DFT-PBEsol gives BaSrLaNbO6 in Cm (remark: doubtful) an electron effective mass of 1.04 m_e.
PET-OMAD-S (machine-learned potential) predicts that Cs3RbTe4 in Pm has a volume of 41.4 Å³/atom.
DD-PBE0 gives HfS3 in P2_1/m (under uniaxial strain of -4.5% in the [010] direction, other dimensions fixed) a theoretical smallest direct gap of 1.417 eV. In experiments on HfS3 (monoclinic ZrSe3-type, P21/m), the smallest direct gap is 2.3 eV (nanostructure, UV-vis-NIR absorption).
DFT-PBEsol predicts that KMgAuSe2 in P2/c (remark: doubtful) has a hole mass (harmonic mean over directions) of 0.918 m_e.
EAM (force field) gives Pd4Au in Fmmm a volume of 15.2 Å³/atom.
PBEsol+DMFT predicts that TaMo in Cmmm has a largest lasting moment of a d shell in the paramagnet of 0.053 μB, a largest instantaneous moment of a d shell of 1.742 μB and a mass enhancement of the quasiparticles of 1.046.
r2SCAN+rVV10 gives GeBi2Te4 in R-3m (+0.75% uniaxial deformation along [1-100]) a mean transverse strain of -0.223 %.
DFT-HSE06 predicts that Au3Pd in Pmm2 has a theoretical band gap of 0.00 eV.
DFT-r2SCAN predicts that Pt2CdCu in P4/mmm has a resistivity from phonons at 300 K (in the basal plane) of 3.995 μΩ cm, a resistivity from phonons at 300 K (along c) of 4.398 μΩ cm, an electron-phonon coupling constant λ of 0.176 and an electrons' mean free path at 300 K of 26.04 nm.
rMS-RPBEl predicts that TiIn6 in Fm-3m (constrained to the ZrIn6 lattice) has a density of states within about 0.2 eV of the Fermi level of 0.665 states/eV per atom and a spin polarisation near the Fermi level of 19.86 %.
DFT-HSE06 gives KNaAl2Po3Te in C2 a theoretical band gap of 1.83 eV.
DFT-HSE06 predicts that A15 Nb3Au (+3% equibiaxial strain in (111)) has a density of states within about 0.2 eV of the Fermi level of 1.142 states/eV per atom, an energy relative to the unstrained cell of 18.68 meV/atom and a mean in-plane stress, positive in tension of 5.939 GPa.
rVV10 predicts that HfSnS2Se2 in P-1 has a density of states within about 0.4 eV of the Fermi level of 0.254 states/eV per atom.
AM05 predicts that In3GaAs2NSb in Cm (remark: doubtful: it includes the strain energy of another functional's geometry) has a formation energy of 0.03 eV/atom.
DFT-PBEsol predicts that CoIr3Pt8 in C2/m has a density of 21.00 g/cm³, a mean distance to the nearest neighbour of 2.702 Å, a lattice constant a of 9.074 Å, a lattice constant b of 8.220 Å, a lattice constant c of 4.730 Å and a β of the conventional cell of 100.2 °.
PET-OMAD-S (machine-learned potential) predicts that AgMg2GaO4 in I-42m ([001], [100] shear strain component = +3.38%) has a lowest optical phonon at the zone centre (negative if imaginary) of 82.39 cm⁻¹.
DFT-PBEsol predicts that MoRu3Si2 in P4/mmm has a formation energy of -0.51 eV/atom.
DFT-PBEsol gives VRhCoZn in I-4m2 (at 20 GPa) a lowest optical phonon at the zone centre (negative if imaginary) of 187.9 cm⁻¹.
DFT-PBEsol gives ZrTi2Ru3 in P4/mmm a formation energy of -0.68 eV/atom.
vdW-DF-C09 gives Ca2SF2 in P-3m1 a theoretical smallest direct gap of 3.729 eV.
evGW@r2SCAN predicts that Ca5Se4Te in Immm has a theoretical smallest direct gap of 3.920 eV.
DFT-HSE06 gives HfZrCu4 in F-43m (remark: doubtful: it includes the strain energy of another functional's geometry) a formation energy of 0.03 eV/atom.
DFT-HSE06 predicts that Zn2HfO4 in C2/m (+0.5% equibiaxial strain in (010)) has a longest distance from Zn to its first shell of neighbours of 2.058 Å and a strain normal to the (010) plane of -0.347 %.
PET-MAD-S 1.6+D3(BJ) (machine-learned potential) predicts that Ga3BP4 in P-4m2 has a lowest optical phonon at the zone centre (negative if imaginary) of 96.63 cm⁻¹.